1. Sr6Te2S3Se (space group C2): HSE computed energy gap 2.73 eV
2. Ba2Sr3Pd (space group Immm): r²SCAN (remark: without LO-TO splitting) highest-frequency Γ mode without LO–TO splitting 136 cm⁻¹
3. Hf3TaC (space group Pm-3m): LDA+SOC mean atomic volume 17.2 A^3/atom
4. MgCu2SiSeTe3 (space group Cm): PET-MAD-S 1.6+D3(BJ) (machine-learned potential) (remark: without LO-TO splitting) highest-frequency Γ mode without LO–TO splitting 374 cm⁻¹
5. scheelite-type ScVO4 (space group I41/a): HSEsol computed energy gap 3.87 eV [experimental value: ScVO4 (I41/amd): optical gap = 3.49 eV (77 K, lowest band of the luminescence excitation spectrum)]
6. AgCuF6 (space group R-3): GGA-PBEsol magnetic moment per atom 0.00 Bohr magnetons per atom
7. BaAg2Se2 (space group P-3m1): r²SCAN lowest optical phonon frequency at Γ (imaginary shown as negative) 39.56 cm⁻¹
8. NaLaZrO4 (space group P4/nmm): r²SCAN formation enthalpy -3.27 eV per atom